Computed values

We ran GGA-PBEsol on ScSi2TaO8 in I-4m2 (+1.5% biaxial strain in the (110) plane) and found that its volume per atom is 11 Å3/atom.

We ran GGA-PBE on ZrPt₃Si₃Ge in No. 6 (at 8 GPa) and found that its volume per atom is 16 Å3/atom.

We ran PET-MAD-S 1.6+D3(BJ) (machine-learned potential) on NaH4N3C3O4 in P-1 (+1% uniaxial strain along [001]) and found that its volume per atom is 10 Å3/atom. Measurements on unstrained NaH4N3C3O4 (P-1) find a volume of 9.97 Å³/atom (296 K, diffraction).

When TiTaW₂N₄ in No. 156 (at 4.5 GPa) is calculated with GGA-PBE, the volume per atom is 12 Å3/atom.

When Ti₂Ru₄IrAl₃ in No. 99 (-1.6% biaxial strain in the (001) plane) is calculated with SevenNet-0 (machine-learned potential), the volume per atom is 14 Å3/atom.

When ordered Ga₀.₂Sc₀.₄In₀.₄N in No. 160 is calculated with GGA-PBE, the volume per atom is 12 Å3/atom.

When MgZnO2 in R-3m (-4.5% biaxial strain in the (0001) plane) is calculated with SevenNet-0 (machine-learned potential), the volume per atom is 9 Å3/atom.

When CoAg₂Cu in No. 187 (+1% biaxial strain in the (0001) plane) is calculated with PET-OMat-S (machine-learned potential), the volume per atom is 15 Å3/atom.

We ran GGA-PBEsol on SiSb in No. 225 and found that its volume per atom is 22 Å3/atom.

When Ta₃Te₅Se in No. 8 is calculated with GGA-PBE, the volume per atom is 25 Å3/atom.

We ran GGA-PBEsol on BiRuO3 in R3c (-3% biaxial strain in the (0001) plane) and found that its volume per atom is 12 Å3/atom.

When S in P3221 is calculated with rev-vdW-DF2, the volume per atom is 23 Å3/atom. Experimentally, S (Fddd) has a volume of 25.76 Å³/atom (298 K, diffraction).

When AuCu₃O₈ in No. 38 (at 4 GPa) is calculated with PBE+D3(BJ), the volume per atom is 10 Å3/atom.

When PbLa₂TiO₆ in No. 148 is calculated with GGA-PBE, the volume per atom is 15 Å3/atom.

When cubic GeTe in No. 225 is calculated with GGA-PBEsol, the volume per atom is 26 Å3/atom. Experimentally, it has a volume of 27.16 Å³/atom (diffraction).

We ran GGA-PBE on Cu₆TeSe₅ in No. 156 (-1% biaxial strain in the (0001) plane) and found that its volume per atom is 21 Å3/atom.

When Ti₂NbN₃ in No. 71 (-1% biaxial strain in the (100) plane) is calculated with PET-MAD-S 1.6 (machine-learned potential), the volume per atom is 10 Å3/atom.

When AgCuS₂ in No. 14 is calculated with PET-OMat-S (machine-learned potential) (remark: doubtful: it relaxed to a cell whose proportions differ from the given one's by over 8%), the volume per atom is 19 Å3/atom.

When LiCuTi₄S₈ in No. 216 is calculated with SevenNet-l3i5 (machine-learned potential), the volume per atom is 18 Å3/atom.

We ran rVV10 on GeBiSb3S7 in P3m1 (at 1 GPa) and found that its volume per atom is 24 Å3/atom.

When LiLaMo₂O₈ in No. 82 is calculated with GGA-PBEsol, the volume per atom is 13 Å3/atom.

We ran GGA-PBE on monoclinic AlNbO4 in C2/m (+3% biaxial strain in the (100) plane) and found that its volume per atom is 13 Å3/atom.

We ran GGA-PBEsol on ordered Mg₀.₅Zn₀.₅SnO₃ in No. 6 (+1% uniaxial strain along [010]) and found that its volume per atom is 12 Å3/atom.

We ran GGA-PBEsol on ordered Ga₀.₅Al₀.₅P in No. 160 (+3% biaxial strain in the (0001) plane) and found that its volume per atom is 21 Å3/atom.

When ordered AlP₀.₂₅As₀.₅Sb₀.₂₅ in No. 160 (-0.5% uniaxial strain along [0001]) is calculated with GFN1-xTB (tight binding), the volume per atom is 22 Å3/atom.

When CoNi₃Si₄ in No. 6 (at 12 GPa) is calculated with GGA-PBE, the volume per atom is 11 Å3/atom.

When BaCa2PAs in P4mm (-0.8% biaxial strain in the (100) plane) is calculated with SevenNet-l3i5 (machine-learned potential), the volume per atom is 37 Å3/atom.

When ordered Hf₀.₅Zr₀.₅O₂ in No. 31 is calculated with PET-OMat-S (machine-learned potential), the volume per atom is 13 Å3/atom.

We ran GGA-PBE on NaBiZr₂O₆ in No. 38 and found that its volume per atom is 15 Å3/atom.

When ZrTa₂C₃ in No. 12 (Immm order) is calculated with GGA-PBE, the volume per atom is 12 Å3/atom.

We ran SevenNet-l3i5 (machine-learned potential) on CrWN₂ in No. 164 (+1% uniaxial strain along [0001]) and found that its volume per atom is 9 Å3/atom.

When NaLiSiH₆ in No. 216 is calculated with PBEsol+D3(BJ), the volume per atom is 9 Å3/atom.